DFT results

GGA-PBEsol run on In6GaAs3Sb4 (Cm), under 1 GPa finished: theoretical Eg = 0.00 eV
HISS+SOC run on Sc4GaN5 (I4/m) finished: theoretical Eg = 2.16 eV
HISS+SOC run on RbLiHgTe2 (Cmme) finished: theoretical Eg = 2.40 eV
HSE06 run on BaCu2Se2 (I4/mmm) finished: theoretical Eg = 1.26 eV [observed: BaCu2Se2 (Pnma): band gap = 1.63 eV (diffuse reflectance)]
HSE06 run on ScZrN2 (R-3m) finished: theoretical Eg = 0.00 eV
HISS run on Hf2NbTe6 (P-31m) finished: theoretical Eg = 0.00 eV
r²SCAN run on rubidium hydrosulfide (RbHS) (Cmcm), +2% (001) biaxial strain finished: theoretical Eg = 3.57 eV
MS1 run on BaPbTe2 (R-3m) finished: theoretical Eg = 1.87 eV
GGA-PBEsol run on K2AgSbO4 (I-4), -2% biaxial strain in the (001) plane finished: theoretical Eg = 0.64 eV
DD-r²SCANH run on Al3As2Sb (I-4m2), -1.5% (001) biaxial strain finished: theoretical Eg = 1.77 eV
DSH run on MgCd2Zn3O6 (P3m1) finished: theoretical Eg = 2.28 eV
HSE06 run on C15 NbCo2, +1% [111] uniaxial strain finished: theoretical Eg = 0.00 eV [observed: unstrained NbCo2 (MgCu2 type, Fd-3m): band gap = 0 eV (a metal, no gap)]
LDA run on LaBiO2Se (P2_1/m) finished: theoretical Eg = 2.19 eV
HSE06 run on Ru3Zn2Si (P2/m) finished: theoretical Eg = 0.00 eV
GLLB-SC run on B6AsN5 (P31m) finished: theoretical Eg = 5.52 eV
vdW-DF3-opt1 run on CsLaS2 (R3m) finished: theoretical Eg = 2.52 eV